DFT results

With G₀W₀@r²SCAN, we obtain for Cd4SSe2Te (I-42m) (against: CdTe) a calculated band gap by G0W0 of 1.77 eV.
Calculations on Ge6Mn6Sm(20-21) (P6/mmm) with RPBE yield a surface energy of 1.30 J/m².
Calculations on S4Se2Ta2V (C2/m) with r²SCAN+rVV10 yield a density of 6.23 g/cm³, an energy above competing phases of 7 meV/atom, a cohesive energy of 5.48 eV/atom and a states at Fermi level of 0.14 per eV per atom.
With r²SCAN+rVV10, we obtain for Y6CrGe2S14 (P1) a mean electron effective mass of 2.75 electron masses.
Calculations on interstitial Na in La2MgRuO6 (R-3) with r2SCAN yield a binding energy of one added Na atom of -2.54 eV, a voltage for one added Na atom of -2.54 V, a volume that one added Na atom takes up of 17.8 Å³ and a change of the cell's net moment with one Na atom added of -1 μB.
Calculations on the (0001) surface of CuFeO3 (R-3) with r²SCAN+U+rVV10 yield a surface energy of 1.37 J/m².
Calculations on BeSe2Zn (Pna2_1) with r²SCAN+rVV10 yield a formation energy of -0.87 eV per atom.
With r2SCAN, we obtain for CoSnY (Pnma) a mean energy of a set of vacancies of 1.54 eV.
With r2SCAN, we obtain for Ir2MgO6 (P-31m) a calculated band gap of 0.27 eV.
With r2SCAN, we obtain for ordered W0.9375Mo0.0625Rh3 (Fmm2) a bulk modulus of 312 GPa.
With r2SCAN, we obtain for Li2O4PbSr(101) (I-42m) a surface energy of 0.94 J/m².
Calculations on CoSn2 (I4/mcm) with PBEsol yield a density of 9.25 g/cm³, an energy above competing phases of 5 meV/atom and a states at Fermi level of 0.51 per eV per atom.
Calculations on CoMn3(131) (Cmcm) with r2SCAN yield a surface energy of 2.20 J/m².
With band alignment in G0W0 (on r²SCAN's bands), we obtain for barite-type O4PbS(001) (remark: about 1.1 eV less on a face of like energy) an ionisation energy by G0W0 at the most stable face of 9.25 eV and an electron affinity by G0W0 at the most stable face of 2.49 eV.
With a learned potential, on slabs that it relaxed and DFT didn't, we obtain for Ca2O8V3 (C2/m) a mean surface energy of the equilibrium shape, from slabs that a learned potential relaxed and DFT didn't of 0.89 J/m², a share of the equilibrium shape on its main form of face, from slabs that a learned potential relaxed and DFT didn't of 48 %, a flatness of the equilibrium shape, from slabs that a learned potential relaxed and DFT didn't of 1.24, an elongation of the equilibrium shape, from slabs that a learned potential relaxed and DFT didn't of 1.16 and a sphericity of the equilibrium shape, from slabs that a learned potential relaxed and DFT didn't of 0.91.
With r2SCAN, we obtain for Fe5Ge2In3 (Cmcm) a largest atomic moment of 2.65 μB, a magnetisation of 0.00 T, a size of the spin polarisation at Fermi level of 0.00 % and a lead of parallel spins over the best other order of -13 meV per magnetic atom.
In the lab, CuGaTe2 (I-42d) shows a band gap of 1.24 eV (300 K, p-type). Calculations on chalcopyrite CuGaTe2 (I-42d) with HSE06 yield a calculated least direct gap of 1.39 eV.
With r²SCAN+rVV10, we obtain for K2O4W(20-1) (C2/m) an ionization potential of 5.18 eV.
With r2SCAN, we obtain for Er3Pd8Sb4 (Fm-3m) a volume of 18.8 Å³ per atom.
Calculations on NTi2Zr (Cmmm) with r2SCAN yield a shear modulus of 96 GPa and a Young's modulus of 238 GPa.
Calculations on Br2HNd (P6_3/mmc) with HSE06 (remark: 4f levels left out) yield a calculated band gap of 4.58 eV.
Calculations on Hf3Pd3Al2 (Cmcm) with r2SCAN yield a density of 10.61 g/cm³, an energy above competing phases of 113 meV/atom, a cohesive energy of 5.46 eV/atom and a states at Fermi level of 0.71 per eV per atom.
Calculations on AlCsO2 (Fd-3m) with HSE06 yield a calculated least direct gap of 6.15 eV, a density of 4.75 g/cm³ and an energy above competing phases of -147 meV/atom.
With r2SCAN, we obtain for AgNSc3(40-1) (C2/c) a work function of 3.04 eV.
With G₀W₀@r²SCAN, before the exciton, we obtain for B2O6RbSb (Pmn2_1) a calculated band gap by G0W0, before the exciton of 6.39 eV.
Calculations on O28RuTa7Zn8 (P1) with r2SCAN yield a volume of 12.4 Å³ per atom.
Measurements on Sb2SnTe4 (R-3m) find a formation enthalpy of -143.6 kJ/mol (powder, 298 K, EMF of concentration cells). With r²SCAN+rVV10, we obtain for Sb2SnTe4 (R-3m) a formation energy of -0.18 eV per atom.
With HSE06, we obtain for Bi3Br4LaO4 (C2/m) a calculated least direct gap of 3.93 eV and a calculated band gap with spin-orbit coupling of 3.44 eV.
With r2SCAN, we obtain for B32Ga4Ni36S (Pm) (without spin polarization) a volume of 8.6 Å³ per atom.
With r²SCAN+rVV10, we obtain for (H3O)4HfRuF12 (P-1) a bulk modulus of 16 GPa.
With r2SCAN, we obtain for LiNb5Ru6 (Immm) an elongation of the equilibrium shape of 1.02, a flatness of the equilibrium shape of 1.019, a mean surface energy of the equilibrium shape of 2.32 J/m², a formation energy of a 5 nm particle of -0.016 eV per atom and a sphericity of the equilibrium shape of 0.95.
With an optimally tuned hybrid (PBE-based), we obtain for Bi2Se6Sn3 (R-3m) a tuned share of exact exchange at short range of 20.8 % and a spread of the Wannier function that it's tuned on of 4.38 Å².